Calculated properties

## ZrPtAu (space group Pnma)
r²SCAN results
net spin moment: 0.00 Bohr magnetons per atom

## TmScS₃ (space group R3̄)
HSE results
remark: 4f levels left out
theoretical direct band gap: 3.16 eV

## Bi₂CoAlO₆ (space group R3)
r2SCAN+U results
static k value: 48.4

## BiB₃O₆ (space group P1̄)
r²SCAN results
net spin moment: 0.00 Bohr magnetons per atom

## SrBNCl₂ (space group P3̄m1)
r2SCAN+rVV10 results
density: 2.89 g/cm3
energy relative to competing phases: 28 meV per atom
crystal binding energy relative to isolated atoms: 5.43 eV atom⁻¹

## Na₂HgCl₄ (space group Pbam)
r2SCAN+rVV10 results
density: 3.93 g/cm3
energy relative to competing phases: 16 meV per atom
crystal binding energy relative to isolated atoms: 2.75 eV atom⁻¹

## monoclinic Na₃AlF₆
PET-MAD corrected by r2SCAN, by classical dynamics results
Arrhenius activation energy of sodium diffusivity with 2% of sodium sites unoccupied from MD simulations using a DFT-corrected machine-learning potential: 0.40 eV

## RbBF4 (space group F-43m)
r²SCAN results
energy relative to competing phases: 35 meV per atom

## LaRh3Be (space group Pm-3m)
r²SCAN results
theoretical E_g: 0.00 eV

## CdCl₂ (space group P3̄m1)
r2SCAN+rVV10 results
theoretical E_g: 4.19 eV
measured: CdCl2 (R-3m): band gap = 6.4 eV (single crystal, near-normal-incidence reflectance)

## STF-type SiO2 at 320 K and 1 bar, Cl2 alone
VASP (rev-vdW-DF2) results
heat of adsorption: 32.3 kJ/mol
intracrystal diffusional barrier: 2.74 RT

## beryllium-doped GaP with a dopant concentration of 10^17 cm⁻³, annealed at 550 °C after growth at 720 °C, an anion share of 0.3 and a hydrogen partial pressure of 10^−1 bar
HSE (33% exact exchange) defect energies in mass action results
remark: an upper limit
common logarithm of the compensating charge per cubic centimetre: 12

## rock-salt ScP
r²SCAN results
net spin moment: 0.00 Bohr magnetons per atom

## NpAs (space group Fm-3m)
GGA-PBEsol results
Hubbard-I promotion energy of an f electron into empty conduction states: 1.2 eV

## Ag₂SiSe₃ (space group C2/m)
HSE results
theoretical direct band gap: 2.03 eV

## CoBe2 (space group I4/mmm)
GGA-PBE results
volume per atom: 8.4 Å^3/atom

## RaAl₂Ge₂ (space group I4/mmm), (103) surface
r²SCAN results
specific surface energy: 0.55 J m⁻²

## YIr2Si2 (space group Pnma), no spin
r²SCAN results
formation energy from the elements: -1.14 eV atom⁻¹

## Ge, doped with 10^20.05 cm⁻³ Ga, grown at 900 °C
Our DFT code (r2SCAN) results
remark: an upper limit
common logarithm of the compensating charge per cubic centimetre: 12

## Sn₂GeS₆ (space group P3̄1m), (0001) surface, against: Si
band alignment in DD-RSH-CAM (as a correction to r2SCAN+rVV10) results
barrier for electrons from silicon by DD-RSH-CAM: -0.66 eV
barrier for holes from silicon by DD-RSH-CAM: 1.98 eV
limiting barrier from silicon by DD-RSH-CAM: -0.66 eV

## La₂PO₂ (space group P1̄)
r²SCAN results
volume per atom: 21.8 Å^3/atom

## ordered Hf₀.₅Zr₀.₅Ge₂ (space group P1̄)
BEEF-vdW results
density: 8.42 g/cm3
N(E_F): 0.24 per eV per atom

## antifluorite Na₂O
r²SCAN results
theoretical E_g: 2.62 eV

## CuAlS₂ (dopant: Li, doping density: 10^18.5/cm³, growth: 650 °C at anion share 1 and Cu share 0.75)
VASP (PBEsol with hybrid band edges) results
remark: a lower limit
common logarithm of the solubility per cubic centimeter: 21.50